DFT (PBEsol) predicts that cubic Li3Bi has an electron effective mass of 0.35 m0.

DFT-LDA predicts that Zr5CO4 [R-3m] (at 6 GPa) has a calculated Eg of 0.00 eV.

DFT (r2SCAN) gives γ-Sn3N4 (at 9 GPa) (remark: doubtful) a mh* (harmonic average over directions) of 0.817 m0.

DFT (PBEsol) predicts that a two-dimensional structure of AlBN2 has an IP of 5.32 eV.

RPBE gives HfWO5 [Pmn21] ((010) in-plane biaxial strain of -1%) a mh* (harmonic average over directions) of 1.557 m0.

DFT (PBE) gives InGaSc2N4 [R3m] ((0001) in-plane biaxial strain of -1.5%) a lattice constant a of 3.385 Å, a unit-cell parameter c of 33.88 Å, a crystallographic density Dx of 4.898 g/cm^3, an average nearest-neighbor distance of 2.051 Å, a minimum first-shell coordination distance d_min of Ga of 1.948 Å and a distance from Ga to its farthest first-shell neighbor of 2.050 Å.

PBEsol+SOC predicts that a two-dimensional structure of AlBAs2 has an IP of 5.15 eV.

DFT (PBEsol) gives CdSeO3 [Pnma] a calculated direct band gap of 3.376 eV.

HSE06@PBE predicts that GaAlO3 [R32] ((0001) plane strained biaxially by +2%, remaining dimensions unchanged) has a calculated Eg of 5.29 eV. In experiments on GaAlO3 (alloy, R-3c), the band gap is 6.45 eV (film, XPS energy-loss onset).

DFT (PBE) predicts that NaHHf2O5 [Cm] has a mean radius of the first coordination shell around the hafnium site of 2.097 Å.

DFT (PBEsol) predicts that Li2PbTiO4 [I-4m2] (remark: doubtful: the gap is so narrow that the bands may be inverted) has a mh* (harmonic average over directions) of 0.674 m0.

DFT (PBE) gives CsAu2Br3 [Cmcm] a formation energy from the elements of -0.66 eV per atom.

DFT (PBE) predicts that NaAlAsI [Fmmm] ((010) in-plane biaxial strain of -0.5%) has a lattice constant a of 6.877 Å, a length of lattice vector b of 11.11 Å, a unit-cell parameter c of 11.66 Å, a crystallographic density Dx of 3.754 g/cm^3, an average nearest-neighbor distance of 2.768 Å and a minimum first-shell coordination distance d_min of Na of 3.385 Å.

DFT (PBEsol) gives rutile GeO2 [P42/mnm] (started as rutile) a lattice constant a of 4.426 Å, a unit-cell parameter c of 2.887 Å, a crystallographic density Dx of 6.144 g/cm^3, an average nearest-neighbor distance of 1.885 Å and a shortest Ge nearest-neighbor distance of 1.885 Å. In the lab, it shows a = 4.4, c = 2.9 Å (tetragonal) and a density of 6.239 g/cm³ (tetragonal, 298 K).

DFT-LDA gives Ti2SeS [Imm2] ((100) in-plane biaxial strain of +1.5%) an average volume per atom of 15.3 Å3/atom.

SevenNet-0 (machine-learned potential) predicts that CaMnNiP2 [I-4m2] (remark: doubtful: it relaxed to a cell whose proportions differ from the given one's by over 8%) has a formation energy from the elements of -0.85 eV per atom.